Cs3As2Br9 (cesium arsenic bromide) (space group P-3m1) by HSE06 → computed least direct gap 2.55 eV, computed band gap with spin-orbit coupling 2.50 eV
Y5Ir2O12 (space group C2/m) by HSE06 → computed least direct gap 0.74 eV
Sr3BiN (space group Pm-3m) by HSE06 → computed least direct gap 0.94 eV, computed band gap with spin-orbit coupling 0.60 eV [measured: band gap 0.89 eV (powder, diffuse reflectance), optical gap 0.89 eV (at an unstated temperature, by diffuse reflectance, on a powder)]
Ga4SnSb2Se (space group I-42m) by HSEsol → computed least direct gap 0.69 eV, density 5.52 g/cm³, energy above competing phases 46 meV/atom
ZnGeTeO6 (space group P4_2nm) by HSE06 → computed least direct gap 2.65 eV
ZnBeSe2 (space group I-42d) by HSE06 → computed least direct gap 3.61 eV
RhAs2 (space group P21/c) by HSE06 → computed least direct gap 0.75 eV, computed band gap with spin-orbit coupling 0.69 eV [measured: optical gap 1.15 eV (powder, 298 K, diffuse reflectance)]
BaPdO2 (space group Cmcm) by r²SCAN → computed least direct gap 2.26 eV
Sb4Te3Se3 (space group Cm) by HSE06 → computed least direct gap 0.35 eV
Pb2Bi2Te4S (space group P-3m1) by HSE06+D3 → computed least direct gap 0.72 eV, computed band gap with spin-orbit coupling 0.16 eV, density 8.24 g/cm³, energy above competing phases 9 meV/atom
melilite-type Dy2Be2GeO7 by HSE06 (remark: 4f levels left out) → computed least direct gap 6.31 eV
K2C2O4 (space group Pbam) by HSE06 → computed least direct gap 4.38 eV